With HSE, we obtain for TaScO4 (I-4m2, no. 119) (+1.5% uniaxial strain along [100]) a calculated smallest valence-to-conduction band gap at the same k-point of 4.428 eV.

With PBE0@PBE, we obtain for K2SeBr6 (Fm-3m, no. 225) a calculated smallest valence-to-conduction band gap at the same k-point of 3.441 eV.

With GGA-PBE, we obtain for AgInSi2O6 (I-42m, no. 121) (at 12 GPa) a calculated smallest valence-to-conduction band gap at the same k-point of 1.406 eV.

With DFT-LDA, we obtain for SnGeSeTe (Pm, no. 6) (+0.8% uniaxial strain along [010]) a calculated smallest valence-to-conduction band gap at the same k-point of 0.509 eV.

With GGA-PBE, we obtain for CdSeO4 (Cmcm, no. 63) a calculated smallest valence-to-conduction band gap at the same k-point of 2.046 eV.

With GLLB-SC, we obtain for Al2GaN3 (Cm, no. 8) (-3.6% uniaxial strain along [100], other dimensions held) a calculated smallest valence-to-conduction band gap at the same k-point of 5.169 eV. Experiment gives Al2GaN3 (alloy, P63mc) a band gap of 4.87 eV (film, optical transmittance and reflectance).

Calculations on ordered Mg0.4Zn0.6O (Cm, no. 8) (+4.5% shear strain between [010] and [001]) with PBEsol+D3(BJ) yield a calculated smallest valence-to-conduction band gap at the same k-point of 1.588 eV. In the lab, Mg0.4Zn0.6O (alloy, wurtzite, P63mc) shows an optical gap of 4.35 eV (film, 298 K, approximate, excitonic absorption edge, barrier layers, optical transmittance).

With GGA-PBEsol, we obtain for Pb2GaNbO6 (P4/mmm) (+1% biaxial strain in the (100) plane) a calculated smallest valence-to-conduction band gap at the same k-point of 1.218 eV.

With DFT-LDA, we obtain for a sheet of PbSnO2 (+2% uniaxial strain in its plane, at right angles to a shortest lattice vector, other dimensions held) a calculated smallest valence-to-conduction band gap at the same k-point of 2.627 eV.

Calculations on SiO2 (I41/amd) with HSE06@PBE yield a calculated smallest valence-to-conduction band gap at the same k-point of 8.720 eV. As measured, SiO2 (P42/mnm) has an optical gap of 8.75 eV (single crystal, 290 K, optical absorption threshold).

With PBE+D3(BJ), we obtain for ordered In0.5Al0.5As (Pmn21, no. 31) (on the lattice of GaAlAs2) a calculated smallest valence-to-conduction band gap at the same k-point of 1.169 eV.

With GGA-PBE, we obtain for ZnSr2N2 (I4/mmm, no. 139) (on the lattice of Ca2ZnN2) a calculated smallest valence-to-conduction band gap at the same k-point of 0.795 eV.

Calculations on ordered Sc0.5In0.5N (R-3m, no. 166) (at 4 GPa) with PBE0 yield a calculated smallest valence-to-conduction band gap at the same k-point of 4.638 eV.

Calculations on LiCaAlF6 (P-31c) with PW91 yield a calculated smallest valence-to-conduction band gap at the same k-point of 7.747 eV. Experiment gives LiCaAlF6 (P-31c) an optical gap of 11.07 eV (VUV absorption edge at 112 nm).

With GLLB-SC, we obtain for sphalerite (ZnS) (-1.5% biaxial strain in the (110) plane) a calculated smallest valence-to-conduction band gap at the same k-point of 3.743 eV. Experimentally, unstrained ZnS (β, F-43m) has a band gap of 3.6 eV (0 K).

With GW (G0W0 from PBE), we obtain for Ge3TiO8 (P2/m) (on the lattice of Ge3HfO8) a calculated smallest valence-to-conduction band gap at the same k-point of 2.747 eV.